Computed values

Calculations on AuIn₂Sn₂Sb in R3m, rhombohedral (+1.2% biaxial strain in the (0001) plane) with rev-vdW-DF2 (remark: doubtful) yield an energy relative to the unstrained cell of 1.253 meV/atom. With PBE0@PBE, we obtain for ordered Ba₀.₅Sr₀.₅ZrO₃ in P4/mmm, tetragonal (at 2 GPa) a calculated band gap of 5.79 eV. Calculations on TiSiO4 in F-43m with r²SCAN yield a calculated smallest direct gap of 4.701 eV. With LDA, we obtain for L11 NiCu (+1% biaxial strain in the (0001) plane) (remark: doubtful) a net moment of 0.00 μB/atom. Calculations on Si2N2O in Cmc21 (+2% uniaxial strain along [001]) with PBEsol yield a mean electron mass of 0.45 m_e. With PET-OMat-S (machine-learned potential), we obtain for Ba₃RhMn₂O₉ in R3m, rhombohedral (remark: without LO-TO splitting) a top optical phonon of 602 cm-1. Calculations on AlBN₂ in Pmc2₁, orthorhombic with LDA yield a mean electronic relative permittivity of 4.788 and a long-wavelength refractive index (mean over directions) of 2.188. With PW91, we obtain for ZrOs in Pm-3m a volume of 17.7 Å³/atom. When it is measured, the volume is 17.37 Å³/atom (diffraction). With PBE, we obtain for Mn₆RuPtN₂ in P4/mmm, tetragonal (remark: doubtful) a lattice constant a of 3.882 Å, a lattice constant c of 7.754 Å, a density of 9.292 g/cm³ and a mean distance to the nearest neighbour of 2.091 Å. With PW91, we obtain for a two-dimensional (2D) nanosheet of BiSbSeTe₂ (+3% uniaxial strain in its plane, at right angles to a shortest lattice vector) a mean electron mass of 0.10 m_e. With rev-vdW-DF2, we obtain for ordered W₀.₂₅Mo₀.₇₅S₀.₅Te₁.₅ in Imm2, orthorhombic (-2.25% uniaxial strain along [100]) an energy relative to the unstrained cell of 5.727 meV/atom and a uniaxial stress, positive in tension of -3.471 GPa. With PBE, we obtain for K₅PS₄Cl₂ in Amm2, orthorhombic an elastic Debye temperature of 195.1 K. Calculations on akimotoite (MgSiO₃) (+1% uniaxial strain along [0001]) with PBEsol yield an energy relative to the unstrained cell of 0.877 meV/atom and a uniaxial stress, positive in tension of 3.219 GPa. Calculations on SnOS in P2₁3, cubic with MACE-MPA-0 (machine-learned potential) yield a longitudinal speed of sound in a polycrystal of 4.198 km/s, a transverse speed of sound in a polycrystal of 1.340 km/s and an elastic Debye temperature of 180.4 K. Calculations on TiNbO₄ in P4̄m2, tetragonal with SCAN yield a calculated band gap of 0.00 eV. With PBE, we obtain for hcp Cu a lowest optical phonon at the zone centre (negative if imaginary) of 101.3 cm⁻¹.